Computed values

Q: What does hybrid DFT (HSE06) give for calcite-type aluminium orthoborate?
A: The minimum vertical separation between the two lowest conduction bands near the CBM (HSE06, up to 5 eV) is 0.80 eV.

Task: estimate the DFT (r2SCAN) result for Mg$_6$SiO$_8$ in Fm-3m.
Answer: calculated E$_g$ (direct) 5.88 eV

Task: estimate the DFT (r2SCAN) result for indium orthovanadate-III.
Answer: static relative permittivity 8.9

Task: estimate the DFT (r2SCAN) result for a dilute Zr solute in Hf4N3 in R3m.
Answer: enthalpy of dissolution per Zr atom -0.53 eV, enthalpy of dissolution per Zr atom at saturation 0.05 eV and relaxation volume of the Zr solute 1.1 Å3

Q: What does the study of doping limits (r2SCAN, against HSE06's band edges) give for GeSi$_2$O$_6$ in C2/c?
A: The n-type Fermi-level limit below E$_C$ is 0.38 eV and the E$_{pin}$(p-type) − E$_{VBM}$ is 0.62 eV.

Task: estimate the DFT (r2SCAN) result for NiRh2F9 in P321.
Answer: volume per atom 12.4 Å³/atom

Q: What does HSEsol give for Ca$_5$Pb$_2$HgBr$_{16}$ in Cm?
A: The calculated E$_g$ (direct) is 3.23 eV, the density is 4.19 g/cm3 and the E$_{hull}$ (compound itself excluded from the hull) is 18 meV/atom.

Q: What does r2SCAN+rVV10, against HSE06's band edges give for Ag on Zn's site in MgZnSe2 in Pmn21?
A: The acceptor energy level E$_A$ measured from the top of the valence band is 1.05 eV and the deepest defect energy level (above the VBM or below the CBM, whichever is closer) is 1.05 eV.

Task: estimate the G₀W₀@r2SCAN (with r2SCAN's spin-orbit coupling added) result for Bi4Sb2S9 in C2/c.
Answer: smallest direct bandgap in single-shot GW (G₀W₀) with spin–orbit effects 1.94 eV and calculated difference between the direct and fundamental band gaps (G0W0+SOC) 0.25 eV

Task: estimate the an optimally tuned hybrid with spin-orbit coupling result for SbAs$_3$Se$_6$ in P-1.
Answer: calculated electronic band gap 1.94 eV

Task: estimate the DFT (r2SCAN) result for Bi8V7MoO32 in C2.
Answer: density 6.84 g/cm3, E$_{hull}$ (compound itself excluded from the hull) 21 meV/atom and energy of cohesion 5.13 eV/atom

Q: What does DFT (r2SCAN) give for GdIn$_3$ in Pm-3m?
A: The bulk modulus B$_0$ is 60 GPa.

Q: What does DFT (r2SCAN) give for Dy$_3$Ni$_4$Si$_4$ in Immm?
A: The density is 7.99 g/cm3, the E$_{hull}$ (compound itself excluded from the hull) is 61 meV/atom and the electronic density of states at the Fermi level N(E$_F$) is 0.55 per eV per atom.

Task: estimate the r2SCAN+rVV10 result for the (114) surface of In5Bi2Te in I4/mcm.
Answer: surface formation energy 0.44 J/m²

Q: What does r2SCAN+rVV10 give for interstitial Ag in Cd3BeSe4 in P-43m (remark: may include the filling of a band)?
A: The Ag binding energy (one added atom) is -2.08 eV.

Q: What does r2SCAN+rVV10 give for CaY$_2$Te$_4$ in P2/m?
A: The hydrogenic donor binding energy is 37.7 meV, the a$_B$* of a hydrogen-like donor is 12.8 Å and the effective static dielectric constant seen by a point charge is 14.3.

Q: What does DFT (r2SCAN) give for a (101) slab of MnNiAl$_2$ in P4/mmm?
A: The surface formation energy is 1.93 J/m².

Task: estimate the DFT (r2SCAN) result for the (110) surface of TiSnO4 in P-421m.
Answer: E$_{vac}$ − E$_{VBM}$ 7.93 eV

Q: What does r2SCAN+rVV10 give for BiScSe$_3$ in P2$_1$/m?
A: The density is 5.95 g/cm3, the E$_{hull}$ (compound itself excluded from the hull) is 35 meV/atom and the energy of cohesion is 4.15 eV/atom.

Task: estimate the DFT (r2SCAN) result for Y$_4$S$_3$ in Cmmm.
Answer: formation enthalpy -1.95 eV/atom

Q: What does r2SCAN+rVV10 give for a (10-10) slab of BaNbS$_3$ in P6$_3$/mmc?
A: The work function is 3.37 eV.

Q: What does DFT (r2SCAN) give for Tm$_2$Mo$_2$C$_3$ in C2/m?
A: The volume per atom is 14.3 Å³/atom.

Q: What does DFT (r2SCAN) give for SmYFe$_6$ in R3m?
A: The density is 7.50 g/cm3, the E$_{hull}$ (compound itself excluded from the hull) is 50 meV/atom and the electronic density of states at the Fermi level N(E$_F$) is 0.78 per eV per atom.

Q: What does DFT (r2SCAN) give for ZrTa$_2$Al$_4$ in I4/mmm?
A: The shear modulus is 100 GPa and the Young's modulus E is 244 GPa.

Task: estimate the a search for surface states (r2SCAN) result for monazite-type strontium chromate(VI) (remark: may differ on a face or cut of like energy).
Answer: calculated extent of unoccupied surface states into the band gap 0.03 eV, calculated extension of filled surface states into the gap from the valence band edge 0.12 eV and calculated combined extension of occupied and unoccupied surface states into the gap 0.15 eV

Q: What does r2SCAN+rVV10 give for a (110) slab of AlZr$_3$N$_4$ in Pm-3m?
A: The work function is 2.62 eV.

Task: estimate the DFT (r2SCAN) result for Ba$_{24}$Sr$_{11}$TiO$_{36}$ in P1.
Answer: density 5.70 g/cm3, E$_{hull}$ (compound itself excluded from the hull) 51 meV/atom, energy of cohesion 5.23 eV/atom and electronic density of states at the Fermi level N(E$_F$) 0.09 per eV per atom

Task: estimate the DFT (r2SCAN) result for a dilute Se solute in Ti$_8$CN$_2$ in C2/m.
Answer: enthalpy of dissolution per Se atom -0.98 eV, enthalpy of dissolution per Se atom at saturation 1.85 eV and relaxation volume of the Se solute 17.6 Å3

Q: What does the study of a defect in DD-RSH-CAM (with r2SCAN+rVV10's lattice and size correction) give for the $\mathrm{N_{i}}$ defect in ordered Hg$_{0.25}$Zn$_{0.75}$Te in Pmn2$_1$?
A: The donor level below the CBM (DD-RSH-CAM) is 1.79 eV, the DD-RSH-CAM acceptor transition level of the defect relative to the valence band maximum is 1.11 eV and the DD-RSH-CAM energy separation between the deepest defect level and the nearer of the VBM and CBM is 0.97 eV.

Q: What does DFT (r2SCAN) give for Sr$_3$LaZnRuO$_8$ in Amm2?
A: The volume per atom is 13.8 Å³/atom.

Task: estimate the hybrid DFT (HSE06) result for Al$_4$SiC$_4$ in P6$_3$mc.
Answer: calculated E$_g$ (direct) 2.65 eV
Experimentally, it has a smallest direct gap of 3.2 eV (hexagonal wurtzite-type Al4SiC4, phase modulated spectroscopic ellipsometry).

Q: What does RPBE give for a (001) slab of Ca$_2$Cu$_4$GaSi$_3$ in P4mm?
A: The ΔE_H (RPBE) is -0.198 eV.